Calculated properties

kagome CsTi3Bi5 by LAK -> K_0 24 GPa
δ-AlO(OH) [No. 31] by MS2 -> formation energy from the elements -2.3 eV per atom [observed: AlO(OH) (boehmite, Cmcm): formation enthalpy = -996.4 kJ/mol (298.15 K)]
tetragonal KN3, single point on the r2SCAN geometry by GGA-PBEsol (remark: on the structure from r²SCAN) -> optical permittivity ε_opt 2.58 [observed: electronic permittivity = 2.3]
Cs3Cu2I5 [Pnma] by HSE06 -> formation energy from the elements -1.2 eV per atom
half-Heusler TiCoSb by HSE06+D3 -> Debye temperature T_D 462 K [observed: Debye temperature = 416 K (polycrystal, from elastic constants, from speeds of sound)]
NdN [Fm-3m] by HSEsol -> average volume per atom 17 Å^3/atom [observed: volume = 16.58 Å³/atom (diffraction)]
fcc Pd by B3LYP -> average volume per atom 16 Å^3/atom [observed: volume = 14.71 Å³/atom (diffraction)]
SrTa2O6 [Pnma], on the r2SCAN structure by PBEsol-1/2 -> theoretical bandgap 5.2 eV [observed: band gap = 4.4 eV (powder, diffuse-reflection absorption spectroscopy)]